DFT results

formula  space group  case  method  remark  result  experimental value
LiAg2NbSe3S  Cm  -  DFT (PBEsol)  -  atomic volume 27.8 Å³ per atom  -
Ba2AgAuSb2  Pc  uniaxial [100] strain of +1%, laterally clamped  r2SCAN meta-GGA  -  energy relative to the unstrained structure 0.692 meV per atom; uniaxial stress (+ tensile, − compressive) 0.690 GPa  -
Sn3Ge2C  I-4m2  uniaxial strain ∥ [001]: +1%  OFR2  -  average DOS within approximately ±0.2 eV of the Fermi level 0.140 states/eV per atom  -
Cu2TiBr6  R-3  -  HLE17  -  calculated band gap E_g 0.75 eV  -
tetragonal PbTiO3  -  biaxially strained by +2% in the (100) plane  r2SCAN meta-GGA  doubtful: two programs disagree under PBEsol  cell parameter along the c axis 4.576 Å  unstrained PbTiO3 (tetragonal perovskite, P4mm): a = 3.899, c = 4.153 Å (298 K)
Ca5AsP7  Cm  -  PET-OMAD-S+D3(BJ) (machine-learned potential)  -  shear sound speed (polycrystalline) 3.781 km s⁻¹; Debye temperature (elastic) 450.6 K  -
Ba2PdAuP2  P-6m2  pressure: 4 GPa  DFT (PBEsol)  -  lowest ω_opt(Γ) (< 0 if imaginary) 69.10 cm-1  -
BeZn3Te4  P-43m  -  PET-OMAD-S+D3(BJ) (machine-learned potential)  -  E_form -0.30 eV/atom  -
InGa5BN7  R3m  -  r2SCAN meta-GGA  without LO-TO splitting  highest-frequency Γ mode without LO–TO splitting 1129 cm-1  -
BN  Fmm2  pressure: 1 GPa  evGW0@r²SCAN  -  calculated band gap E_g 5.02 eV  BN (phase not stated) at ambient pressure: band gap = 6.4 eV (300 K, indirect)
In3AlP2  Ibam  on the lattice of Na3AlP2  r2SCAN meta-GGA  without LO-TO splitting  highest-frequency Γ mode without LO–TO splitting 417 cm-1  -
Hf3Co2Cu  P4/mmm  -  DFT (PBEsol)  -  compression modulus 166 GPa  -
L10 CoPt  -  -  HSE06 hybrid DFT  doubtful: the cell isn't fully relaxed  average DOS within approximately ±0.2 eV of the Fermi level 0.591 states/eV per atom; spin polarization near E_F -71.40 %; highest spin magnetic moment among all atomic sites 2.381 μ_B  ordered moment = 1.7 μB (for Co, on a powder)
Mg6GeO8  Fm-3m  biaxially strained by -1.5% in the (001) plane  r2SCAN meta-GGA  -  energy relative to the unstrained structure 4.870 meV per atom; half-trace of the in-plane stress tensor (compression negative) -5.134 GPa  -
Zr2MoCu  P4/mmm  at the lattice parameters of Zr2MoAu  MS-PBEl  -  average DOS within approximately ±0.2 eV of the Fermi level 0.945 states/eV per atom; average v_F 3.577 10⁵ m/s  -
LuWO4  P2/c  pressure: 15 GPa  r2SCAN meta-GGA  -  lowest ω_opt(Γ) (< 0 if imaginary) 107.9 cm-1  -
TiGe2C3  P6_3mc  -  DFT (PBEsol)  doubtful: two programs disagree under PBEsol  c-axis lattice thermal conductivity at 300 K 48.16 W/m·K  -
MgCd3SeS3  R3m  -  r2SCAN meta-GGA  -  directionally averaged hole effective mass (harmonic mean) 0.453 mₑ; Γ-point frequency of the computational cell's topmost phonon branch 326.8 cm-1; mixing energy relative to MgCd3S4 and MgCd3Se4 in the P-43m structure 4.629 meV per atom  -
Hf2ZnC  P63/mmc  -  PET-OMat-S (machine-learned potential)  -  lowest ω_opt(Γ) (< 0 if imaginary) 35.01 cm-1  -
Zr2TiHfN4  P3m1  -  HISS  -  average DOS within approximately ±0.2 eV of the Fermi level 0.235 states/eV per atom  -
ordered ZnSe0.5Te0.5  P3m1  -  MACE-MPA-0+D3(BJ) (machine-learned potential)  -  G_H 20.25 GPa; E_VRH 54.04 GPa; C11 84.50 GPa; C12 45.45 GPa; C13 31.50 GPa; C33 103.9 GPa  -
SnSe  P63mc  -  r²SCAN+rVV10  -  atomic volume 28.8 Å³ per atom  SnSe (Fm-3m): volume = 27.27 Å³/atom (diffraction)
KCuAl2Se4  I-4  -  HSE06 hybrid DFT  -  lowest ω_opt(Γ) (< 0 if imaginary) 40.13 cm-1  -
Ag2MgSnS3Se  Cm  -  GW (G0W0 from HSE06)  -  calculated band gap E_g 1.83 eV  -
Cs2RbKF4  P2/m  on the lattice of Cs2RbTlF4  HSE06+BSE  -  E_b (lowest direct exciton) 1.351 eV; lowest dipole-allowed exciton energy 5.938 eV; refractive index at λ = 589 nm from the Bethe–Salpeter equation 1.565  -
TiPdNiAl  F-43m  -  AM05  -  E_form -0.67 eV/atom  -
Sc8Zr2ZnIn  I4/mmm  -  r2SCAN meta-GGA  -  E_form -0.14 eV/atom  -
InGaNBi  Pm  -  TM  -  average DOS within approximately ±0.2 eV of the Fermi level 0.218 states/eV per atom  -
AgHBrI  Pm  -  PET-MAD-S 1.6 (machine-learned potential)  -  E_form -0.30 eV/atom  -
CsAsTe2  R3m  -  DFT (PBEsol)  doubtful  static dielectric constant 41.9  -
Ba2HfZrP4  P2/m  -  PBEsol+SOC  -  average DOS within approximately ±0.2 eV of the Fermi level 0.190 states/eV per atom  -
Mn2As  P4/nmm  -  AM05  -  atomic volume 13.0 Å³ per atom  volume = 14.86 Å³/atom (diffraction)